At the DFT-PBEsol level, Nb3N5 [Cmcm] shows a ρ of 5.727 g/cc, an average nearest-neighbor distance ⟨dNN⟩ of 1.983 Å, a lattice constant a of 3.864 Å, a unit-cell parameter b of 10.23 Å, a length of lattice vector c of 10.23 Å and a mean distance d_avg of the 6 nearest atoms from the Nb site of 2.080 Å.
According to DFT-PBEsol, ZnCd2Se3 [#156] has a ρ of 5.561 g/cc, an average nearest-neighbor distance ⟨dNN⟩ of 2.538 Å, a lattice constant a of 4.190 Å, a length of lattice vector c of 10.35 Å and a mean distance d_avg of the 4 nearest atoms from the Se site of 2.576 Å.
At the PBE+D3(BJ) level, As3InS3Se3 [#160] (remark: doubtful: the gap is so narrow that the bands may be inverted) shows a directionally averaged hole effective mass (harmonic mean) of 1.285 m₀.
According to DFT-PBE, Cd3In2SiO8 [Cm] (+2% biaxial strain in the (100) plane, other dimensions held) has an avg. in-plane stress (+ = tension) of 4.215 GPa.
According to AM05, TlAgSe [#62] (remark: doubtful) has a directionally averaged hole effective mass (harmonic mean) of 0.558 m₀.
At the DFT-PBE level, Al3ScLa2O9 [#164] shows a theoretical min. direct gap of 2.206 eV.
According to DFT-PBE, Ir3RuO8 [#148] (-2.4% biaxial strain in the (0001) plane, other dimensions held) (remark: doubtful) has an electronic DOS in a window of about ±0.4 eV centered on the Fermi energy of 0.574 states/eV per atom.
According to LAK, NiPdGe2 [#11] has a theoretical VBM–CBM gap of 0.00 eV.
At the SCAN level, Pb3Ga [#194] (+3% biaxial strain in the (0001) plane) shows an electronic DOS in a window of about ±0.2 eV centered on the Fermi energy of 0.570 states/eV per atom and an avg. in-plane stress (+ = tension) of 1.817 GPa.
At the DFT-PBEsol level, CoPd3B2 [Fmm2] (remark: doubtful: it includes the strain energy of another functional's geometry) shows an enthalpy of formation of -0.09 eV per atom.
At the DFT (LDA) level, TaWGe2Si2 [Amm2] shows a theoretical VBM–CBM gap of 0.00 eV.
According to DFT (LDA), MnLiSeTe [#8] has an electronic DOS in a window of about ±0.4 eV centered on the Fermi energy of 0.321 states/eV per atom and a maximum site-projected spin moment of 3.686 Bohr magnetons.
According to DFT (LDA), 3R-molybdenum(IV) selenide (+1% biaxial strain in the (0001) plane) has a strain energy of 2.489 meV atom⁻¹ and an avg. in-plane stress (+ = tension) of 2.231 GPa.
At the HSE06@PBE level, a 2D sheet of Sn3PbO4 (+2.4% uniaxial strain along a shortest lattice vector) shows a theoretical min. direct gap of 3.544 eV.
As measured, unstrained SiO2 (hexagonal) has a density of 2650 kg/m³ (298 K). According to DFT-r2SCAN, SiO2 (silicon(IV) oxide) [#139] (+0.5% biaxial strain in the (001) plane) has a lattice constant a of 8.986 Å, a length of lattice vector c of 5.209 Å, a ρ of 1.897 g/cc, an average nearest-neighbor distance ⟨dNN⟩ of 1.605 Å, a minimum first-shell distance around O of 1.602 Å and a longest O–neighbour distance in the first coordination sphere of 1.611 Å.
In the lab, Lu2MgS4 (Fd-3m) shows a volume of 23.44 Å³/atom (diffraction). According to PET-OMAD-S (machine-learned potential), spinel Lu2MgS4 has an atomic volume of 22.9 Å³/atom.